Computed values

Crystal; Symmetry; System; Functional; Result; lab value
S (elemental sulfur); C2/m, #12; -; rVV10; volume 24.0 Å³ per atom; S (Fddd): volume 25.76 Å³/atom (298 K, diffraction)
NaCs₂AsCl₆; Fm-3m, #225; -; WC; highest zone-centre vibration of the computed cell 286.6 cm⁻¹; -
In₂K₂As₂O; C2/m, #12; -; SevenNet-l3i5+D3(BJ) (machine-learned potential); volume 25.0 Å³ per atom; -
Cu₃AgPt₂; P4/mmm, #123; -; MACE-MPA-0 (machine-learned potential); bulk modulus 144 GPa; -
ZrHf₃CN₂; I4mm, #107; on the lattice of Hf3NbCN2; HSE06; density of states within about 0.2 eV of the Fermi level 0.383 states/eV per atom; -
Al₂O₃ (aluminum(III) oxide); R3m, #160; +1.2% biaxial strain in the (10-10) plane; PET-MAD-S 1.6+D3(BJ) (machine-learned potential); volume 9.1 Å³ per atom; unstrained Al2O3 (R-3c): volume 8.48 Å³/atom (diffraction)
GaCa₃O; Pm-3m, #221; -; OFR2; volume 21.3 Å³ per atom; -
GaInSc₂N₄; Cm, #8; -; r²SCAN; mean distance from the Ga site to its 6 nearest neighbours 2.193 Å; -
GaRh₃; P6₃/mmc, #194; -; PET-MAD-S 1.6 (machine-learned potential); "shear modulus (Hill average) 50.87 GPa; Young's modulus (Hill average) 141.8 GPa; elastic constant C11 320.5 GPa; elastic constant C12 179.7 GPa; elastic constant C13 156.3 GPa; elastic constant C33 378.8 GPa"; -
Cu₃HfS₄; P-43m, #215; -; SCAN; density of states within about 0.2 eV of the Fermi level 1.024 states/eV per atom; -
ScRh2PtB; P4/mmm; -; r2SCAN+SOC; density of states within about 0.4 eV of the Fermi level 0.141 states/eV per atom; -
HgMg₃S₄; Cmmm, #65; +1.8% shear strain between [100] and [010]; r²SCAN; "energy relative to the unstrained cell 0.878 meV/atom; shear stress 0.839 GPa"; -